rVV10 predicts that In2TiF6 (C2/m) (remark: without LO-TO splitting) has a maximum zone-center phonon frequency (no LO-TO splitting) of 558 cm^-1. PBEsol gives CuInNO (Pmc21) (remark: without LO-TO splitting) a maximum zone-center phonon frequency (no LO-TO splitting) of 532 cm^-1. HISS gives HgB2Si8N8 (P-3m1) a calculated energy gap of 0.00 eV. r²SCAN+rVV10 gives TiRuPt (P63/mmc) a calculated energy gap of 0.00 eV. PET-MAD-S 1.6 (machine-learned potential) predicts that In2GaAlP4 (I-4) has a mean κ_lat (T = 300 K) of 26.22 W m⁻¹ K⁻¹, a phonon thermal conductivity κph in the plane normal to c at 300 K of 27.14 W m⁻¹ K⁻¹, a c-axis lattice thermal conductivity at 300 K of 24.39 W m⁻¹ K⁻¹ and a mean phonon thermal conductivity κph at 300 K, excluding phonon-isotope scattering of 26.41 W m⁻¹ K⁻¹. SG4 gives Pt6AuSb (Fm-3m) a formation energy of -0.11 eV/atom. r2SCAN predicts that BaCoIn3 (Pm-3m) (on the lattice of BaRuIn3) (remark: doubtful) has a magnetic moment per atom of 0.37 μB/atom. r2SCAN predicts that Sc2AgSn (Fm-3m) (remark: without LO-TO splitting) has a maximum zone-center phonon frequency (no LO-TO splitting) of 208 cm^-1. PBEsol+U+SOC gives NiGa2S4 (C2/m) a calculated energy gap of 0.78 eV. Experimentally, NiGa2S4 (trigonal layered, P-3m1) has an optical gap of 1.5 eV (single crystal, reflectance with Kramers-Kronig analysis). PBEsol+D3(BJ) gives NaBeAs (P-6m2) a hole effective mass (harmonic mean over directions) of 0.491 m_e, a VRH shear modulus G of 33.71 GPa, an E_Hill of 83.00 GPa, a relative total energy (P63/mmc phase taken as zero) of 28.18 meV per atom and a ν (Hill average) of 0.231. r2SCAN gives CaZn3Se3Te (R3m) a volume of 27.0 Å^3/atom. PBEsol predicts that BeMg3S4 (Cm) has a hole effective mass (harmonic mean over directions) of 0.669 m_e, a VRH shear modulus G of 23.17 GPa, an E_Hill of 62.06 GPa, a maximum phonon frequency at Γ (simulation cell) of 533.1 cm^-1, a ν (Hill average) of 0.339 and a longitudinal acoustic velocity (polycrystalline average) of 6.644 km s⁻¹. DD-PBE0 gives Ca2MgPAs (Cmc21) (+2.4% equibiaxial strain in (010), other strain components zero) a calculated minimum vertical band gap of 2.264 eV. rev-vdW-DF2 predicts that Co2Pt8ZnCd (I4/mmm) (at 15 GPa) has a magnetic moment per atom of 0.43 μB/atom. PBEsol gives Pd4AuSn (C2) a compression modulus of 180 GPa. r2SCAN predicts that LaCoSi (P4/nmm) has a lowest optical phonon frequency at Γ (imaginary shown as negative) of 96.28 cm^-1. r2SCAN predicts that LuInF4 (C2/c) has an electron effective mass of 0.54 m_e. SOGGA11 predicts that B3N2P (Imm2) has a calculated energy gap of 0.30 eV. PET-OMat-S+D3(BJ) (machine-learned potential) gives epsilon-InSe (P-6m2) (under biaxial strain of -1.2% in the (0001) plane) a mean κ_lat (T = 300 K) of 7.079 W m⁻¹ K⁻¹, a phonon thermal conductivity κph in the plane normal to c at 300 K of 10.01 W m⁻¹ K⁻¹, a c-axis lattice thermal conductivity at 300 K of 1.212 W m⁻¹ K⁻¹ and a mean phonon thermal conductivity κph at 300 K, excluding phonon-isotope scattering of 7.212 W m⁻¹ K⁻¹. Experiment gives unstrained InSe (R3m) a thermal conductivity of 8.5 W/(m K) (in the basal plane, 295 K, beam-offset time-domain thermoreflectance). Experiment gives unstrained InSe (γ, R3m) a thermal conductivity of 8.5 W/(m K) (in the basal plane) and a thermal conductivity of 0.76 W/(m K) (along c). r2SCAN gives MgAlIn2 (I-4m2) (under biaxial strain of -3% in the (001) plane) a volume of 21.7 Å^3/atom. PET-OMAD-S (machine-learned potential) predicts that Sr2PtAgN (P4/mmm) has a lowest optical phonon frequency at Γ (imaginary shown as negative) of 47.23 cm^-1. TPSSh gives Rb4RuO4 (C2/m) ([100], [010] shear strain component = +3.38%) a magnetic moment per atom of 0.22 μB/atom. HISS predicts that BaSe3 (P-421m) has a volume of 28.6 Å^3/atom. As measured, BaSe3 (P-421m) has a volume of 28.15 Å³/atom (diffraction). rMS-RPBEl gives Zr2InAlC (P4/mmm) a volume of 17.5 Å^3/atom. LDA gives Ag2ZnSiS4 (Pc) (-3% uniaxial strain along [001], other dimensions held) a strain-induced change in total energy of 5.956 meV per atom and a σ_uniaxial (tensile > 0) of -3.199 GPa. r2SCAN gives Ti6CoCuRh4 (I4/mmm) a density ρ of 7.870 g cm⁻³, an average nearest-neighbor distance ⟨dNN⟩ of 2.642 Å, an a-axis length of 4.333 Å, a lattice parameter c of 18.46 Å, a mean Co–neighbor distance (8 nearest neighbors) of 2.623 Å and a mean Cu–neighbor distance (8 nearest neighbors) of 2.623 Å. r²SCAN+rVV10 gives PdCuZn (I4mm) a formation energy of -0.30 eV/atom. MACE-MPA-0 (machine-learned potential) gives ZnTeO4 (P2/c) (+1.2% biaxial strain in the (010) plane) (remark: without LO-TO splitting) a maximum zone-center phonon frequency (no LO-TO splitting) of 681 cm^-1. r2SCAN gives rutile VO2 (at 5 GPa) an a-axis length of 4.509 Å, a lattice parameter c of 2.815 Å, a density ρ of 4.814 g cm⁻³, an average nearest-neighbor distance ⟨dNN⟩ of 1.902 Å, a shortest bond length from V to its first coordination sphere of 1.902 Å and a longest V bond length in the first coordination shell of 1.909 Å. Experimentally, VO2 (C4 (rutile type), P42/mnm) at ambient pressure has a density of 4.65 g/cm³. Experimentally, VO2 (VO2 (R), rutile, P42/mnm) at ambient pressure has a = 4.53, c = 2.869 Å (polycrystal). rev-vdW-DF2 predicts that inverse spinel Mg2SnO4 (Imma) has a volume of 12.1 Å^3/atom. HSE06 predicts that Mg3Cd2ZnS6 (P-4m2) has a calculated energy gap of 3.31 eV. HSE06+BSE predicts that YLiO2 (R-3m) has an Eb^exc of the direct-exciton ground state of 0.694 eV, an energy of the lowest optically active exciton of 4.293 eV, an E_onset (α = 10 μm⁻¹) of 4.123 eV, a reflectivity R(λ = 589 nm) of 10.25 % and a n at 589 nm of 1.942.